GaCuRhMg in F-43m
functional: PET-OMAD-S (machine-learned potential)
lowest Γ-point phonon frequency excluding acoustic modes (imaginary reported as negative): 125.5 cm^-1

YRuAl in P-62m
functional: TM
formation energy: -0.5 eV atom⁻¹

SrPbF6 in P312
functional: r2SCAN meta-GGA
remark: doubtful
harmonic average of the effective mass of holes over crystal directions: 6.753 m0

monoclinic Ga2S3 in Cc
functional: DFT (PBEsol)
V/N: 21 Å³/atom
expt.: volume = 21.34 Å³/atom (294 K, diffraction)

Sr4P3N in Cm
functional: PET-OMAD-S (machine-learned potential)
GH: 13.22 GPa
E_Hill: 34.40 GPa
maximum zone-centre phonon frequency ω_max of the modelled cell: 988.6 cm^-1
Poisson's ratio νH in the Hill approximation: 0.301
isotropic aggregate VP: 3.824 km/s
polycrystalline transverse sound velocity: 2.041 km/s

TiSi3C4 in P3m1
functional: r2SCAN meta-GGA
harmonic average of the effective mass of holes over crystal directions: 0.700 m0

Zn3MgSe3Te in P3m1, -1% biaxial strain in the (11-20) plane
functional: DFT (PBEsol)
lowest Γ-point phonon frequency excluding acoustic modes (imaginary reported as negative): 36.25 cm^-1

VRuTaN3 in P3
functional: r2SCAN meta-GGA
electronic density of states near the Fermi level (within about 0.4 eV): 0.529 states/eV per atom

B3P2Sb in P3m1, -1% biaxial strain in the (0001) plane
functional: r2SCAN meta-GGA
relative change in the (0001) interplanar spacing: 0.219 %

Bi2BaO4 in Cmcm
functional: HSE12s
calculated E_gap: 1.8 eV

NbPd in P4/nmm
functional: r2SCAN meta-GGA
electronic density of states near the Fermi level (within about 0.2 eV): 0.751 states/eV per atom
Fermi velocity averaged over the Fermi surface: 3.777 10⁵ m/s
direction-averaged Drude plasma frequency: 5.157 eV
Drude ħω_p (ab-plane component): 5.579 eV
free-carrier plasma energy in the c direction: 4.188 eV
(ρλ)_avg over directions: 10.08 10⁻¹⁶ Ω m²

AgLuBaSe3 in Cmcm
functional: WC
calculated E_gap: 1.2 eV

RbAsH2 in Imm2
functional: DFT-LDA
lowest Γ-point phonon frequency excluding acoustic modes (imaginary reported as negative): 72.38 cm^-1

Hf2BiNaO6 in R3, +3% uniaxial strain along [11-20], other dimensions held
functional: HSE06 hybrid DFT
calculated E_gap: 4.6 eV

As3P in P-3m1
functional: r²SCAN+D3(BJ)
mass per unit volume: 4.462 g cm⁻³
mean distance to the closest neighbouring atom: 2.360 angstrom
a: 7.018 angstrom
c lattice constant: 4.463 angstrom
mean nearest-neighbour (NN) distance of phosphorus for a coordination number of 3: 2.360 angstrom
mean nearest-neighbour (NN) distance of arsenic for a coordination number of 3: 2.443 angstrom

AuRbSe2 in P4/mbm
functional: r2SCAN meta-GGA
electron effective mass: 0.63 m0